DFT results

| Compound | Space group | Functional | Result | experiment |
|---|---|---|---|---|
| NH4GeBr3 | #160 | HSE06 | calculated minimum direct energy gap 1.70 eV | - |
| CsIn2C4 | Pmma | r2SCAN+rVV10, from the optical spectrum | ωp,intra 4.77 eV | - |
| LiCu2S2 | #122 | r²SCAN | E_f -0.6 eV atom⁻¹ | - |
| Zn4B6O13 | I-43m | r²SCAN | calculated minimum direct energy gap 4.26 eV | band gap = 5.71 eV (UV cutoff edge in transmission) |